Simulation summary

LDA run on cubic SrZrO3 (Pm-3m), at 4.5 GPa finished: V/N = 13 Å3/atom; vs experiment: SrZrO3 (Pnma) at ambient pressure: volume 13.79 Å³/atom (diffraction)
PBEsol run on ordered GeHf0.5Ti0.5O4 (Immm, #71) finished: V/N = 10 Å3/atom
PBEsol run on ClMn2P (P3m1, #156), AFM, alternating (11-20) planes finished: V/N = 14 Å3/atom
PBEsol run on W2N (I41/amd) finished: V/N = 12 Å3/atom
LDA run on Au4V (I4/m, #87), (110)-plane biaxial strain: -2.4% finished: V/N = 16 Å3/atom
LDA run on AlB3P4 (P-43m, #215), +4.5% axial strain in the [111] direction finished: V/N = 14 Å3/atom
GFN1-xTB (tight binding) run on Mo6PbS8 (R-3, #148) finished: V/N = 20 Å3/atom; vs experiment: volume 18.63 Å³/atom (diffraction)
PET-OMat-S (machine-learned potential) run on Cu2Te (Fm-3m) finished: V/N = 19 Å3/atom
LAK run on Mo (Fm-3m, #225) finished: V/N = 17 Å3/atom; vs experiment: Mo (Im-3m): volume 15.58 Å³/atom (diffraction)
vdW-DF run on Hf2O8VZr (Cmmm, #65) finished: V/N = 12 Å3/atom
PW91 run on α-CsCl (Pm-3m) finished: V/N = 37 Å3/atom; vs experiment: volume 35.04 Å³/atom (diffraction)
MACE-MPA-0 (machine-learned potential) run on AlInN3Sc (P3m1, #156) finished: V/N = 11 Å3/atom